Simulation summary

Q: What does PBE0 give for InS (space group P-6m2) (under 1.5 GPa)?
A: The computed Eg (direct) is 2.255 eV.
When InS (β, orthorhombic) at ambient pressure is measured, the smallest direct gap is 2.58 eV.

Q: What does PBE give for Ge₂Si (space group I4/mmm)?
A: The Fermi-surface average of vF is 11.19 10⁵ m/s and the total-energy difference E − E_P3m1 is 388.8 meV atom⁻¹.

Task: estimate the HSE06@PBE result for WSi₃O₈ (space group C2) (uniaxial [001] strain of +1%).
Answer: computed Eg (direct) 2.807 eV

Q: What does LDA give for ZnTe (space group F-43m) (-3% biaxial strain in the (110) plane)?
A: The volume per atom is 26.4 Å³/atom.
Measurements on unstrained ZnTe (F-43m) find a volume of 28.08 Å³/atom (diffraction).

Q: What does PET-OMat-S (machine-learned potential) give for Y3Sc3InN7 (space group R3m)?
A: The formation enthalpy is -1.53 eV atom⁻¹.

Task: estimate the PBE result for Cr3AuZn2 (space group P-3m1).
Answer: electronic density of states near the Fermi level (within about 0.2 eV) 0.826 states/eV per atom, spin polarisation in the vicinity of the Fermi level 27.94 % and largest on-site spin moment 3.254 μ_B

Task: estimate the r²SCAN result for Mg₁₀TlIn (space group C2) (ε_biax = -1.2% in the (001) plane).
Answer: electronic density of states near the Fermi level (within about 0.4 eV) 0.357 states/eV per atom, strain energy per atom 1.536 meV atom⁻¹ and average of the two in-plane principal stresses (tension taken as positive) -0.912 GPa

Q: What does PBE give for Mg₂CdZn₃O₆ (space group Cm) (ε_biax = +0.5% in the (001) plane) (remark: doubtful: the differences between the cells may be largely numerical noise or rounding)?
A: The average electron effective mass is 0.20 m₀.

Task: estimate the PBEsol result for willemite-II Si₃N₄ (space group I-43d) (ε_biax = +2% in the (001) plane) (remark: without LO-TO splitting).
Answer: highest optical phonon frequency at Γ 900 cm⁻¹
In experiments on unstrained Si3N4 (beta, P63/m), the highest zone-centre phonon is 1045 cm⁻¹ (ceramic, 300 K, micro-Raman).

Task: estimate the PET-OMat-S (machine-learned potential) result for Co₂AgAl (space group Fm-3m).
Answer: volume per atom 13.0 Å³/atom

Q: What does PBE+U give for Ni₂Tl₃O₄ (space group Fddd)?
A: The computed band gap on the k-point mesh, which may exceed the true gap (0 if below 0.1 eV) is 0.00 eV.

Task: estimate the PBE result for MoGe (space group P2₁3) (ε_biax = -1% in the (001) plane).
Answer: mass per unit volume 9.077 g/cm³, average nearest-neighbor distance 2.499 Å, shortest bond length from Ge to its first coordination sphere 2.499 Å, longest Ge bond length in the first coordination shell 3.099 Å and lattice strain Δd/d0 of the (001) planes 0.659 %

Q: What does PET-MAD-S 1.6+D3(BJ) (machine-learned potential) give for zinc-blende BeSe (space group F-43m) (uniaxial [111] strain of -3.6%, laterally clamped)?
A: The strain energy per atom is 12.70 meV atom⁻¹ and the applied uniaxial stress (σ > 0 for tension) is -6.900 GPa.

Q: What does PBE give for ordered MnGa₀.₆Al₀.₄ (space group C2/m) (AFM, alternating (010) planes)?
A: The magnetic moment is 0.00 μB/atom.

Task: estimate the PBE+D3(BJ) result for SbNbAs₂F₂ (space group P-6m2).
Answer: formation enthalpy -0.78 eV atom⁻¹

Task: estimate the PBEsol+D3(BJ) result for AuSn₂Sb₂ (space group C222) (uniaxial [100] strain of -1.5%).
Answer: computed energy band gap 0.00 eV

Q: What does PBEsol give for InBAs2 (space group R3m)?
A: The formation enthalpy is 0.26 eV atom⁻¹.

Task: estimate the revTPSS result for Zn3PBi (space group Pmm2).
Answer: volume per atom 21.2 Å³/atom

Q: What does PBE+D3 give for neighborite (NaMgF₃) (uniaxial [100] strain of +4.5%)?
A: The volume per atom is 12.1 Å³/atom.
As measured, unstrained NaMgF3 (Pnma) has a volume of 11.16 Å³/atom (100 K, diffraction).

Task: estimate the PET-OMAD-S (machine-learned potential) result for Ta₄WC₅ (space group C2/m).
Answer: compression modulus 313 GPa

Task: estimate the MS2 result for InGaSeTe (space group Cm) (-1.5% biaxial strain in the (100) plane, other dimensions held).
Answer: computed energy band gap 0.00 eV

Q: What does PET-MAD-S 1.6 (machine-learned potential) give for ordered GaP₀.₇₅As₀.₂₅ (space group Pmm2)?
A: The volume per atom is 20.8 Å³/atom.

Task: estimate the PET-OMat-S (machine-learned potential) result for Rb₂PtF₆ (space group P-3m1) (strained +0.75% in shear between [11-20] and [1-100]).
Answer: strain energy per atom 0.035 meV atom⁻¹ and shear stress τ 0.088 GPa

Q: What does HSE06@PBE give for a 2D sheet of ordered InCl₀.₅Br₀.₅ (both in-plane lattice constants changed by +1%) (remark: doubtful)?
A: The conduction band minimum below the vacuum level is 2.38 eV.

Q: What does PBE+U give for Eu₃Au₈Sn₄ (space group P6₃mc)?
A: The magnetic moment is 1.43 μB/atom.

Task: estimate the PBEsol result for a 2D sheet of TaNbSe₂S₂I₄ (uniaxial ΔL/L0 = +3% along the in-plane direction orthogonal to a shortest lattice vector) (remark: doubtful).
Answer: hole effective mass mh* harmonically averaged over directions 1.522 m₀

Q: What does WC give for A15 V₃Ga (FM)?
A: The computed energy band gap is 0.00 eV.
In experiments on V3Ga (β, Cr3Si type, Pm-3n), the band gap is 0 eV (a metal, no gap).

Q: What does PBE give for NaInO2 (space group R-3m) (at 20 GPa)?
A: The volume change is -14.52 %.

Q: What does AM05 give for α-Bi2O3 (space group P21/c) (+3% biaxial strain in the (010) plane, other dimensions held)?
A: The hole effective mass mh* harmonically averaged over directions is 1.275 m₀.

Q: What does r²SCAN give for body-centered cubic Ir?
A: The volume per atom is 14.9 Å³/atom.
In the lab, Ir (Fm-3m) shows a volume of 14.15 Å³/atom (diffraction).

Task: estimate the r2SCAN+rVV10 result for a 2D sheet of YVS₆ (remark: not the ground state; doubtful).
Answer: electronic density of states near the Fermi level (within about 0.2 eV) 0.261 states/eV per atom

Q: What does PBEsol give for Sc3Al2InN6 (space group P31m) (on the lattice of Ga3Al2InN6)?
A: The softest optical mode frequency at q = 0 (negative if unstable) is 127.0 cm⁻¹, the ε∞ (isotropic average) is 6.147, the mean long-wavelength refractive index is 2.479 and the ne − no is 0.007.